compound, space group, system, measured, method, remark, result
YAlN2, "P3m1, #156", -, -, DFT (PBEsol), -, hole effective mass mh* harmonically averaged over directions 1.902 m_0; G_Hill 42.51 GPa; VRH Young's modulus 115.7 GPa; elastic modulus C11 199.9 GPa; elastic modulus C12 92.71 GPa
wurtzite InN, P63mc, +1.2% biaxial strain in the (0001) plane, "unstrained InN (wurtzite, P63mc): hole mobility = 30 cm²/(V s) (300 K)", PBEsol on HSE06 bands + spin-orbit coupling, doubtful, mean mobility of holes parallel to the strained plane at 300 K 45.96 cm²/(V s)
ordered ZnS0.5Se0.5, "P-6m2, #187", -, -, DFT (PBE), -, calculated E_gap 0.00 eV
ordered Ga0.5Al0.5N, "R3m, #160", at 4.5 gigapascals, -, DFT (PBEsol), -, calculated Eg (direct) 2.820 eV
calcium hexaboride, "Pm-3m, #221", -, "Debye temperature = 700 K (diffraction, x-ray)", PET-OMAD-S (machine-learned potential), -, longitudinal wave speed cL in a polycrystal 9.843 km s⁻¹; aggregate shear-wave velocity VS 5.449 km s⁻¹; Debye temperature from elastic constants 837.5 K
xenotime yttrium phosphate, -, -, "a = 6.89, c = 6.04 Å (xenotime, natural mineral), density = 4.31 g/cm³", DFT (PBEsol), -, cell parameter a 6.883 angstrom; lattice parameter c 6.006 angstrom; D_calc 4.292 g cm⁻³; mean nearest-neighbour (NN) spacing 1.673 angstrom; average bond length from Y to its 8 closest atoms 2.331 angstrom
antifluorite sodium sulfide, "Fm-3m, #225", +1% biaxial strain parallel to (001), "unstrained Na2S (antifluorite, Fm-3m): bulk modulus = 49.4 GPa", DFT (PBEsol), -, compression modulus 28 GPa
Mo2AsP, P-6m2, -, -, DFT (r2SCAN), -, average volume per atom 15.2 Å3/atom
ZrLi, "Pm-3m, #221", at the lattice parameters of ZrRu, -, DFT (r2SCAN), -, intrinsic resistivity at 300 K 33.5 micro-ohm cm
tantalum nitride, "P63/mmc, #194", -, -, DFT (r2SCAN), -, ρλ figure of merit for c-axis transport 16.62 10⁻¹⁶ Ω m²; total energy with respect to the WC structure type 271.3 meV/atom
Ti3AlC, "Pm-3m, #221", -, -, SevenNet-l3i5 (machine-learned potential), -, average volume per atom 14.6 Å3/atom
hcp Ru, P63/mmc, at 4.5 GPa, "Ru (P63/mmc) at ambient pressure: shear modulus = 176 GPa, Young's modulus = 414 GPa (static), C11 = 576.3 GPa; Ru (hcp, P63/mmc) at ambient pressure: C12 = 187.8 GPa (single crystal, 298 K, adiabatic)", DFT-LDA, -, electronic density of states near the Fermi level (within about 0.2 eV) 0.727 states/eV per atom; avg. Fermi velocity vF 7.308 10⁵ m/s; G_Hill 229.0 GPa; VRH Young's modulus 575.5 GPa; elastic modulus C11 691.4 GPa; elastic modulus C12 243.6 GPa
BaAlGeH, "P3m1, #156", uniaxial strain ε = +1.6% along [0001], -, DFT (PBE), -, calculated Eg (direct) 1.192 eV
zinc-blende SiGe, F-43m, -1.5% biaxial strain in the (001) plane, -, DFT (r2SCAN), -, average volume per atom 20.9 Å3/atom
fluorite-type PtAl2, Fm-3m, at 1.5 GPa, -, AM05, -, lowest zone-center optical phonon frequency (negative if imaginary) 248.9 cm⁻¹
Ti2Cd, "I4/mmm, #139", -0.8% biaxial strain parallel to (001), unstrained Ti2Cd (I4/mmm): volume = 18.36 Å³/atom (diffraction), MACE-MPA-0 (machine-learned potential), -, average volume per atom 18.2 Å3/atom
BaAlSi, P-6m2, on the lattice of BaAlGe, -, DFT (r2SCAN), -, Debye temperature from elastic constants 344.7 K
magnesium germanium nitride, "R3m, #160", -, "MgGeN2 (Pna21): density = 4.41 g/cm³ (X-ray density, X-ray powder diffraction)", DFT (PBEsol), -, cell parameter a 3.200 angstrom; lattice parameter c 16.20 angstrom; D_calc 4.334 g cm⁻³; mean nearest-neighbour (NN) spacing 1.876 angstrom
InAl2N3, "P3m1, #156", -, -, DFT (PBEsol), without LO-TO splitting, top zone-centre optical mode 779 cm⁻¹
ordered Cs0.75K0.25H, "Pm-3m, #221", -, -, DFT-LDA, doubtful, average high-frequency dielectric constant 3.459; directionally averaged long-wavelength refractive index 1.860
antifluorite lithium oxide, -, "-3% (001) biaxial strain, out-of-plane dimension fixed", unstrained Li2O (Fm-3m): band gap = 8.0 eV (single crystal), HSE06@PBE, -, calculated E_gap 6.74 eV
rock-salt barium sulfide, "Fm-3m, #225", -1% biaxial strain parallel to (001), -, PBE+D3(BJ), -, hole effective mass mh* harmonically averaged over directions 0.545 m_0; energy difference ΔE with respect to the unstrained lattice 2.656 meV/atom; ⟨σ∥⟩ (tension positive) -1.222 GPa
A15 Ta3Au, -, -, a = 5.224 Å (A15), DFT (r2SCAN), -, D_calc 17.39 g cm⁻³; mean nearest-neighbour (NN) spacing 2.681 angstrom; cell parameter a 5.208 angstrom; mean distance d_avg of the 14 nearest atoms from the Ta site 3.027 angstrom
AlBP2, P-4m2, at 5 GPa, -, DFT (r2SCAN), -, electron effective mass 0.44 m_0